Calculated properties

rigid-ion Morse (force field) predicts that Ba2SrZr3O9 (P-3m1) has a V/N of 14.6 Å^3/atom.
DFT-LDA predicts that orthorhombic ordered Ta₀.₅Nb₁.₅AsBi (Pmm2, #25) has a V/N of 19.6 Å^3/atom.
PET-OMat-S (machine-learned potential) gives tetragonal RbAgCuBr₄ (P4₂/mmc, #131) (-1% biaxial strain in the (100) plane) a V/N of 36.5 Å^3/atom.
rev-vdW-DF2 gives tetragonal CdSnO₂ (P4mm, #99) (remark: doubtful) a V/N of 17.4 Å^3/atom.
DFT (PBEsol) gives orthorhombic NbWO₅ (Amm2, #38) a V/N of 13.4 Å^3/atom.
MACE-MPA-0 (machine-learned potential) gives tetragonal TiTaC₂ (P4/mmm, #123) (-1% uniaxial strain along [100]) a V/N of 10.6 Å^3/atom.
CHGNet 0.3.0 (machine-learned potential) gives hexagonal LaBr₃ (P6₃/m, #176) (-1.2% biaxial strain in the (0001) plane) a V/N of 32.0 Å^3/atom. As measured, unstrained LaBr3 (P63/m) has a volume of 30.98 Å³/atom (diffraction).
DFT (PBEsol) predicts that cubic Na₆SbAsO₈ (P23, #195) has a V/N of 14.6 Å^3/atom.